| Formula | System | Theory | Theoretical smallest valence-to-conduction band gap at the same k-point [eV] | experimental value |
|---|---|---|---|---|
| h-BN | +3.38% shear strain between [11-20] and [1-100] | DFT-r2SCAN | 4.114 | BN (hexagonal (layered), P63/mmc): smallest direct gap 6.42 eV (film, 300 K, photocurrent excitation spectroscopy) |